* BaSr3O4 (space group Pm-3m): DFT-r2SCAN ∂Eg/∂p -34.1 meV/GPa, calculated dE_g/d ln V 2.98 eV, calculated direct-gap volume deformation potential aV 2.98 eV, modulus of hydrostatic compression 87.6 GPa
* rhombohedral Ba₃In₄O₉ (space group #155): DFT-r2SCAN ∂Eg/∂p 48.0 meV/GPa, calculated dE_g/d ln V -5.79 eV, calculated direct-gap volume deformation potential aV -5.72 eV, modulus of hydrostatic compression 121 GPa
* cubic GeTe (space group Fm-3m): r²SCAN+rVV10 ∂Eg/∂p -73.3 meV/GPa, calculated dE_g/d ln V 4.09 eV, calculated direct-gap volume deformation potential aV 4.09 eV, modulus of hydrostatic compression 55.8 GPa; vs measured: GeTe (R3m): bulk modulus = 36.7 GPa (resonant ultrasound spectroscopy at room temperature)
* trigonal SrRe₂O₈ (space group #164): r²SCAN+rVV10 ∂Eg/∂p -70.1 meV/GPa, calculated dE_g/d ln V 1.64 eV, calculated direct-gap volume deformation potential aV 1.64 eV, modulus of hydrostatic compression 23.4 GPa
* CaSiTeO6 (space group P-31c): DFT-r2SCAN ∂Eg/∂p 42.2 meV/GPa, calculated dE_g/d ln V -4.92 eV, calculated direct-gap volume deformation potential aV -5.19 eV, modulus of hydrostatic compression 117 GPa
* triclinic Ge₇Si₉ (space group #1): DFT-r2SCAN ∂Eg/∂p -17.2 meV/GPa, calculated dE_g/d ln V 1.48 eV, calculated direct-gap volume deformation potential aV 1.58 eV, modulus of hydrostatic compression 86.1 GPa
* monoclinic C₁₃H₁₈N₂O₄ (space group #9): r²SCAN+rVV10 ∂Eg/∂p -58.4 meV/GPa, calculated dE_g/d ln V 0.66 eV, calculated direct-gap volume deformation potential aV 0.69 eV, modulus of hydrostatic compression 11.3 GPa
* monoclinic CuSO₄ (space group #15): DFT-r2SCAN ∂Eg/∂p 1.2 meV/GPa, calculated dE_g/d ln V -0.03 eV, calculated direct-gap volume deformation potential aV -0.33 eV, normalized volume derivative of the magnetic moment, (V/M)(dM/dV) 0.01, modulus of hydrostatic compression 26.4 GPa
* Ca2YTaO6 (space group Pc): DFT-r2SCAN ∂Eg/∂p 12.6 meV/GPa, calculated dE_g/d ln V -1.63 eV, modulus of hydrostatic compression 129 GPa
* monoclinic Ga₂CrMoO₆ (space group #15): r²SCAN+U ∂Eg/∂p 18.3 meV/GPa, calculated dE_g/d ln V -3.30 eV, calculated direct-gap volume deformation potential aV -3.42 eV, normalized volume derivative of the magnetic moment, (V/M)(dM/dV) 0.19, modulus of hydrostatic compression 180 GPa
* C4H10N16O8 (space group P-1): r²SCAN+rVV10 ∂Eg/∂p -105 meV/GPa, calculated dE_g/d ln V 2.04 eV, calculated direct-gap volume deformation potential aV 2.04 eV, modulus of hydrostatic compression 19.4 GPa
* monoclinic Rb₂Mn₂C₁₂O₁₂·2H₂O (space group #14): r²SCAN+rVV10 ∂Eg/∂p -132 meV/GPa, calculated dE_g/d ln V 5.40 eV, normalized volume derivative of the magnetic moment, (V/M)(dM/dV) 0.03, modulus of hydrostatic compression 41.0 GPa
* orthorhombic MnVSbO₆ (space group #60): r²SCAN+U ∂Eg/∂p -47.7 meV/GPa, calculated dE_g/d ln V 7.07 eV, calculated direct-gap volume deformation potential aV 7.83 eV, normalized volume derivative of the magnetic moment, (V/M)(dM/dV) -0.18, modulus of hydrostatic compression 148 GPa
* monoclinic Ba₂SrMoO₆ (space group #12): DFT-r2SCAN ∂Eg/∂p 10.8 meV/GPa, calculated dE_g/d ln V -1.20 eV, calculated direct-gap volume deformation potential aV -1.84 eV, modulus of hydrostatic compression 111 GPa
* monoclinic CaY₂F₈ (space group #12): DFT-r2SCAN ∂Eg/∂p 25.9 meV/GPa, calculated dE_g/d ln V -2.35 eV, calculated direct-gap volume deformation potential aV -1.71 eV, modulus of hydrostatic compression 90.7 GPa
* monoclinic NaGeTaO₅ (space group #15): DFT-r2SCAN ∂Eg/∂p 13.0 meV/GPa, calculated dE_g/d ln V -1.05 eV, modulus of hydrostatic compression 80.4 GPa
* monoclinic CoPSe (space group #14): DFT-r2SCAN ∂Eg/∂p 1.6 meV/GPa, calculated dE_g/d ln V -0.23 eV, calculated direct-gap volume deformation potential aV -0.74 eV, modulus of hydrostatic compression 139 GPa
* C6H10CoN2O8 (space group C2/c): r²SCAN+U+rVV10 ∂Eg/∂p -42.9 meV/GPa, calculated dE_g/d ln V 1.25 eV, calculated direct-gap volume deformation potential aV 0.76 eV, normalized volume derivative of the magnetic moment, (V/M)(dM/dV) -0.01, modulus of hydrostatic compression 29.2 GPa
* rhombohedral HfV₂MoO₆ (space group #146): r²SCAN+U ∂Eg/∂p -5.8 meV/GPa, calculated dE_g/d ln V 1.14 eV, calculated direct-gap volume deformation potential aV 0.88 eV, normalized volume derivative of the magnetic moment, (V/M)(dM/dV) 0.34, modulus of hydrostatic compression 194 GPa
* cubic Er₃Al₅O₁₂ (space group #230): DFT-r2SCAN (remark: 4f levels left out) ∂Eg/∂p 3.3 meV/GPa, calculated dE_g/d ln V -0.63 eV, calculated direct-gap volume deformation potential aV -0.63 eV, modulus of hydrostatic compression 194 GPa
* rhombohedral Mg₃ZnO₄ (space group #166): DFT-r2SCAN ∂Eg/∂p 42.7 meV/GPa, calculated dE_g/d ln V -7.38 eV, calculated direct-gap volume deformation potential aV -7.37 eV, modulus of hydrostatic compression 173 GPa
* trigonal Cs₂Sn(NH₂)₆ (space group #147): r²SCAN+rVV10 ∂Eg/∂p 210 meV/GPa, calculated dE_g/d ln V -3.69 eV, calculated direct-gap volume deformation potential aV -3.69 eV, modulus of hydrostatic compression 17.6 GPa
* rhombohedral K₄Ru(NO₂)₆ (space group #148): DFT-r2SCAN ∂Eg/∂p -10.9 meV/GPa, calculated dE_g/d ln V 0.22 eV, calculated direct-gap volume deformation potential aV 0.22 eV, modulus of hydrostatic compression 19.9 GPa
* triclinic C₁₅H₁₀ClNO₂ (space group #2): r²SCAN+rVV10 ∂Eg/∂p -126 meV/GPa, calculated dE_g/d ln V 1.70 eV, calculated direct-gap volume deformation potential aV 1.71 eV, modulus of hydrostatic compression 13.5 GPa